Calculated properties

| compound | space group | case | theory | result | observed |
|---|---|---|---|---|---|
| PtS₂O₈ | C2/m, monoclinic | - | r²SCAN+rVV10 | lattice constant a 9.575 Å; lattice constant c 4.553 Å; density 4.628 g/cm³; mean distance to the nearest neighbour 1.525 Å; β of the conventional cell 101.1 ° | - |
| Sn2Si4C3Ge3 | Pmm2 | +1% biaxial strain in the (010) plane | r²SCAN | lattice constant a 3.688 Å; lattice constant b 11.01 Å; lattice constant c 5.168 Å; density 4.776 g/cm³; mean distance to the nearest neighbour 2.124 Å; shortest distance from Sn to its first shell of neighbours 2.249 Å | - |
| Ca₂RuAg₃O₆ | C2/m, monoclinic | - | r²SCAN | lattice constant a 5.756 Å; lattice constant b 10.02 Å; lattice constant c 6.541 Å; density 5.548 g/cm³; mean distance to the nearest neighbour 2.052 Å; β of the conventional cell 107.6 ° | - |
| V₈Ir | I4/mmm, tetragonal | - | r²SCAN | lattice constant a 8.968 Å; lattice constant c 2.972 Å; density 8.332 g/cm³; mean distance to the nearest neighbour 2.560 Å | - |
| KAgO2 | Pmmm | - | HSE | lattice constant a 2.973 Å; lattice constant b 3.667 Å; lattice constant c 5.898 Å; density 4.621 g/cm³; mean distance to the nearest neighbour 2.211 Å | - |
| C₁₀H₆S₂ | P1̄, triclinic | - | HSE06+D3 | lattice constant a 5.797 Å; lattice constant b 7.777 Å; lattice constant c 9.578 Å; density 1.507 g/cm³; mean distance to the nearest neighbour 1.220 Å | - |
| Ta₄AuC₂As | P6̄m2, hexagonal | -0.8% biaxial strain parallel to (0001) | r²SCAN | lattice constant a 3.234 Å; lattice constant c 12.72 Å; density 14.70 g/cm³; mean distance to the nearest neighbour 2.330 Å; shortest distance from Ta to its first shell of neighbours 2.175 Å; longest distance from Ta to its first shell of neighbours 2.214 Å | - |
| RbAuSe | Cmcm, orthorhombic | -1% biaxial strain parallel to (001) | GGA-PBEsol | lattice constant a 6.695 Å; lattice constant b 8.277 Å; lattice constant c 6.851 Å; density 6.323 g/cm³; mean distance to the nearest neighbour 2.749 Å; shortest distance from Rb to its first shell of neighbours 3.402 Å | RbAuSe (Cmcm): a = 6.782, b = 8.332, c = 6.744 Å (diffraction, on the paper's own axes) |
| LaMn₂Si₂N | Cmmm, orthorhombic | -1% [100] uniaxial strain | GGA-PBEsol | lattice constant a 5.527 Å; lattice constant b 5.601 Å; lattice constant c 5.337 Å; density 6.412 g/cm³; mean distance to the nearest neighbour 2.238 Å; shortest distance from N to its first shell of neighbours 1.967 Å | - |
| Lu₃CuGeS₇ | P6₃, hexagonal | at 10 GPa | HSE | lattice constant a 9.417 Å; lattice constant c 5.503 Å; density 6.958 g/cm³; mean distance to the nearest neighbour 2.298 Å; shortest distance from S to its first shell of neighbours 2.136 Å; longest distance from S to its first shell of neighbours 2.207 Å | - |
| Sr₂W₂N₅ | C2/m, monoclinic | - | GGA-PBEsol | lattice constant a 11.81 Å; lattice constant b 3.867 Å; lattice constant c 6.172 Å; density 7.344 g/cm³; mean distance to the nearest neighbour 2.017 Å; β of the conventional cell 100.6 ° | - |
| CeLaCd3Pb3 | P-4m2 | - | r²SCAN | lattice constant a 4.765 Å; lattice constant c 9.569 Å; density 9.461 g/cm³; mean distance to the nearest neighbour 3.347 Å; shortest distance from Pb to its first shell of neighbours 3.329 Å; longest distance from Pb to its first shell of neighbours 3.424 Å | - |